## 4H-SiC [P63mc], started as P63mc
WC results
formation enthalpy: -0.3 eV per atom
measured: formation enthalpy -66.6 kJ/mol (4H)

## Mg3SeTe2 [P3m1, no. 156]
LDA results
formation enthalpy: -1.0 eV per atom

## Ga2AlN2Sb [I-4m2]
PBE+D3 results
remark: doubtful: it includes the strain energy of another functional's geometry
formation enthalpy: -0.4 eV per atom

## Mg2Zn3O5 [Imm2]
optB88-vdW results
formation enthalpy: -2.2 eV per atom

## HfO8Si3 [R3m, no. 160]
PBEsol results
formation enthalpy: -2.8 eV per atom

## MoSi2C3 [P63mc]
r²SCAN results
remark: doubtful: it includes the strain energy of another functional's geometry
formation enthalpy: 0.0 eV per atom

## MgSi8Ta11 [P4/m, no. 83]
AM05 results
remark: doubtful: it includes the strain energy of another functional's geometry
formation enthalpy: -0.6 eV per atom

## F6KVZn [Imma, no. 74]
PBE+U results
formation enthalpy: -3.0 eV per atom

## InN6Sc5 [P2/m, no. 10]
WC results
remark: doubtful: it includes the strain energy of another functional's geometry
formation enthalpy: -1.9 eV per atom

## Co2Si2Y [I4/mmm, no. 139]
vdW-DF2 results
remark: doubtful: it includes the strain energy of another functional's geometry
formation enthalpy: -0.6 eV per atom

## BaS3Sn [P63/mmc, no. 194]
MACE-MPA-0 (machine-learned potential) results
formation enthalpy: -1.0 eV per atom

## HfN4Nb2Ti [P2/m, no. 10]
PET-OMat-S (machine-learned potential) results
formation enthalpy: -1.4 eV per atom

## Cd3Se8Sn5 [Fmm2, no. 42]
vdW-DF-C09 results
formation enthalpy: -0.3 eV per atom

## Mn3Ni4O12Sr [Im-3, no. 204]
PBE+U results
formation enthalpy: -1.6 eV per atom

## erbium monosulfide [F-43m, no. 216]
PBE results
formation enthalpy: -1.8 eV per atom

## Al2InLuO6 [Cm, no. 8]
r²SCAN results
remark: doubtful: it includes the strain energy of another functional's geometry
formation enthalpy: -3.1 eV per atom

## C2NbTa [P4/mmm, no. 123]
PET-MAD-S 1.6 (machine-learned potential) results
formation enthalpy: -0.7 eV per atom

## Hf3O8Sn [Pmm2, no. 25]
RPBE results
remark: doubtful: it includes the strain energy of another functional's geometry
formation enthalpy: -2.7 eV per atom

## InGaPSb [Pmm2]
PBE results
formation enthalpy: -0.2 eV per atom

## Mo2Se8TaW [P-6m2, no. 187]
PBE+D3(BJ) results
formation enthalpy: -0.7 eV per atom

## Al2Eu3Ge4O14 [P321, no. 150]
PBE+U results
formation enthalpy: -2.8 eV per atom

## BrKPSc [R3m, no. 160]
PBE results
formation enthalpy: -1.3 eV per atom

## AgCuInRu [Pmmm, no. 47]
PBEsol results
formation enthalpy: 0.2 eV per atom

## Y2HfSiO7 [Cm]
r²SCAN results
remark: doubtful: it includes the strain energy of another functional's geometry
formation enthalpy: -3.7 eV per atom

## HfO6Pb2Sn [C2/m, no. 12]
LDA results
formation enthalpy: -2.3 eV per atom

## MgZnSiO4 [I212121]
PBE results
remark: doubtful: it includes the strain energy of another functional's geometry
formation enthalpy: -2.4 eV per atom

## MoNbS2Se2 [P-6m2, no. 187]
PBE+D3(BJ) results
formation enthalpy: -0.9 eV per atom

## δ-CuTi [P4/mmm, no. 123]
PBEsol results
formation enthalpy: -0.1 eV per atom
measured: CuTi (P4/nmm): formation enthalpy -22.25 kJ/mol (calorimetry)

## BSb3As4 [Amm2]
PBEsol results
formation enthalpy: 0.2 eV per atom

## La2O6SrTi [R32, no. 155]
LAK results
remark: doubtful: it includes the strain energy of another functional's geometry
formation enthalpy: -3.3 eV per atom

## AlBN2 [Pmm2, no. 25]
MACE-MPA-0+D3(BJ) (machine-learned potential) results
remark: doubtful: it relaxed to a cell whose proportions differ from the given one's by over 8%
formation enthalpy: -0.9 eV per atom

## F6GdRb3 [Fm-3m, no. 225]
PBE+U results
formation enthalpy: -3.5 eV per atom